First-principles data

Calculations on a nanosheet of ScTeI with HISS yield an electron affinity of 3.99 eV.
Calculations on HfFe4Al in F-43m, No. 216 with PBEsol yield a density of states within about 0.4 eV of the Fermi level of 0.802 states/eV per atom, a spin polarisation near the Fermi level of 0.53 % and a largest spin moment on one atom of 1.608 μB.
With optB88-vdW, we obtain for a (110)-oriented surface of AuCuIn in I4mm, No. 107 (d_slab = 9.6 Å) a work function of 4.45 eV.
Calculations on W substituting for Cr in CrGa4 in R-3m (1 in 5) with r2SCAN+rVV10 yield a density of states within about 0.4 eV of the Fermi level of 0.192 states/eV per atom.
With r²SCAN, we obtain for Ru substituting for Fe in Fe2AlGe in P4/mmm (1 in 16) (remark: doubtful: the cells may be in different spin or electronic states, so their differences needn't come from the stated change) a density of states within about 0.4 eV of the Fermi level of 0.735 states/eV per atom, a spin polarisation near the Fermi level of -9.33 %, a net spin moment of the cell of 0.805 μB and a largest spin moment on one atom of 1.473 μB.
With PBEsol+D3, we obtain for the (100) surface of InAl4N5 in I-4 (3.5 Å film) a calculated band gap of 0.43 eV. When Al0.8In0.2N (alloy, P63mc) is measured, the band gap is 4.44 eV (film, in the basal plane, 300 K, spectroscopic ellipsometry).
With SOGGA, we obtain for a (11-20)-oriented surface of In4P3As in P3m1, No. 156 (d_slab = 8.4 Å) an electron affinity of 3.87 eV.
Calculations on a (110)-oriented surface of TaCu2Zn3 in P4/mmm, No. 123 (d_slab = 4.0 Å) with r²SCAN yield a work function of 4.36 eV.